formula & space group & system & functional & theoretical energy band gap [eV] & experimental value \\
\hline
BaCu2GeS4 & #152 & -0.8% biaxial strain in the (0001) plane & TASK & 1.87 & unstrained BaCu2GeS4 (P3121): band gap = 2.47 eV (powder) \\
ordered Ga0.75Al0.25N & #156 & - & DD-r²SCANH & 4.13 & Ga0.75Al0.25N (alloy, P63mc): band gap = 3.95 eV (film, 106 nm, 300 K, spectroscopic ellipsometry) \\
GaAl3N3P & #38 & -0.5% uniaxial strain along [010] & HSE06 hybrid DFT & 0.40 & - \\
pyrite-type TiO2 & Pa-3 & - & DD-RSH-CAM & 3.54 & TiO2 (phase not stated): band gap = 3.21 eV (approximate) \\
KGeO2H & Cmcm & - & evGW0@r²SCAN & 6.98 & - \\
Li4AgCl5 & #160 & -2% uniaxial strain along [1-100] & HSE06 hybrid DFT & 4.21 & - \\
LaAuSe2 & C2/m & - & DFT-LDA & 0.77 & - \\
TiAs2O6Cl2 & #147 & - & PBEsol+DMFT & 4.67 & - \\
Ti2SSe2Te & P3m1 & on the lattice of Hf2SSe2Te & rVV10 & 0.00 & - \\
2H-WTe2 & #194 & - & GW (G₀W₀@r²SCAN) & 1.15 & WTe2 (1T', 6-layer polytype): band gap = 0.06 eV (quantum spin Hall monolayer on bilayer graphene/6H-SiC, ARPES) \\
Ta2MnRu & #225 & - & DFT-LDA & 0.00 & - \\
Zr5S2Se6Te2 & #156 & - & DFT-LDA & 0.00 & - \\